DFT results

* B2 NiMn (space group Pm-3m), -1.6% uniaxial strain along [110]: HSEsol (remark: without LO-TO splitting) highest zone-center phonon frequency 277 cm⁻¹
* TeOF2 (space group P1): DD-r2SCANH calculated band gap 5.64 eV
* Ir$_5$Pt$_3$ (space group #123), under an applied pressure of 7.5 GPa: LDA volume 14.0 Å³ per atom
* Ni5GeGa (space group P4/mmm): PBEsol formation energy -0.20 eV per atom
* CoNi2Ag (space group R-3m): HSE06 (remark: doubtful: the cell isn't fully relaxed) density of states within about 0.2 eV of the Fermi level 0.325 states/eV per atom, spin polarisation near the Fermi level -28.88 %, largest spin moment on one atom 2.062 μB
* α-oxygen (space group #12), under an applied pressure of 3 GPa: r2SCAN+D3(BJ) calculated band gap 1.60 eV
* VPtGa (space group #216): PET-OMAD-S (machine-learned potential) (remark: without LO-TO splitting) highest zone-center phonon frequency 234 cm⁻¹
* BaTa2F6 (space group P-31m): PBEsol volume 14.7 Å³ per atom
* BiScSeTe$_2$ (space group #166): LDA volume 28.9 Å³ per atom
* HfSeH$_2$ (space group #166), ε$_{biax}$ = -1% in the (0001) plane: r2SCAN+D3(BJ) volume 12.5 Å³ per atom
* CuAlSnTe4 (space group I-4): LDA volume 29.8 Å³ per atom
* Sc$_2$ZnAl (space group #123), ε$_{biax}$ = +2% in the (110) plane: r2SCAN calculated band gap 0.00 eV
* AgSn$_2$Te$_3$ (space group #71): r2SCAN volume 29.2 Å³ per atom
* Rb5AuI4 (space group I4/mmm): optPBE-vdW calculated smallest direct gap 3.071 eV
* Cs$_2$AuCdI (space group #129), under an applied pressure of 6 GPa: r2SCAN (remark: doubtful) density of states within about 0.2 eV of the Fermi level 0.130 states/eV per atom
* Pb$_2$PtSeS$_2$ (space group #15): HSE06 volume 24.0 Å³ per atom
* Ga$_5$PAs$_4$ (space group #119), ε$_{biax}$ = -0.8% in the (001) plane: HSE06 calculated band gap 1.59 eV [observed: unstrained Ga5PAs4 (alloy, F-43m): band gap = 1.62 eV (300 K)]
* HfZrN$_2$O (space group #107), +0.5% axial strain in the [110] direction: r2SCAN lattice constant a 4.007 Å, lattice constant c 10.92 Å, density 5.943 g/cm³, mean distance to the nearest neighbour 2.023 Å, shortest distance from Hf to its first shell of neighbours 1.936 Å, longest distance from Hf to its first shell of neighbours 2.141 Å
* CsCl-type ruthenium monoaluminide, shear strain of +1.5% between the [001] and [110] directions: HSEsol calculated band gap 0.00 eV [observed: unstrained RuAl (Pm-3m): band gap = 0 eV (metallic, no gap)]
* YAu$_2$Si$_2$ (space group #139): HSE06 (remark: doubtful: it includes the strain energy of another functional's geometry) formation energy -0.61 eV per atom
* CaZrCo$_2$ (space group #123), using the CaZrIr$_2$ cell parameters: PBEsol+SOC net magnetic moment 0.15 μB per atom
* NaCl-type yttrium monoarsenide: PET-OMAD-S (machine-learned potential) shear modulus (Hill average) 49.66 GPa, Young's modulus (Hill average) 125.1 GPa, elastic constant C11 197.2 GPa, elastic constant C12 31.52 GPa, elastic constant C44 34.79 GPa, highest zone-centre vibration of the computed cell 196.8 cm⁻¹
* LaPdAs (space group #216): r2SCAN (remark: without LO-TO splitting) highest zone-center phonon frequency 152 cm⁻¹
* InGaB$_2$P$_4$ (space group #38): HISS (remark: doubtful) calculated smallest direct gap 1.423 eV
* LaTi$_2$Ir$_2$ (space group #139): PET-MAD-S 1.6 (machine-learned potential) (remark: without LO-TO splitting) highest zone-center phonon frequency 282 cm⁻¹
* PbSc$_2$HfO$_6$ (space group #146): PBEsol calculated smallest direct gap 3.125 eV
* ordered In0.5Ga0.5Al2NAs2 (space group Cm): PBEsol (remark: doubtful: it relaxed to a cell whose proportions differ from the given one's by over 8%) formation energy -0.28 eV per atom
* Cs$_4$TlICl$_4$ (space group #87): r2SCAN+SOC formation energy -1.93 eV per atom
* CaSbNO$_2$ (space group #46): HSE06 mean electron effective mass 0.39 electron masses
* barium selenate (space group #141), using the SrSeO$_4$ cell parameters: GW (G0W0@HSE06) calculated smallest direct gap 8.103 eV
* CaAgPO4 (space group I-4): PBEsol volume 16.3 Å³ per atom
* Ti2WMoC4 (space group P2/m): PET-MAD-S 1.6 (machine-learned potential) (remark: without LO-TO splitting) highest zone-center phonon frequency 679 cm⁻¹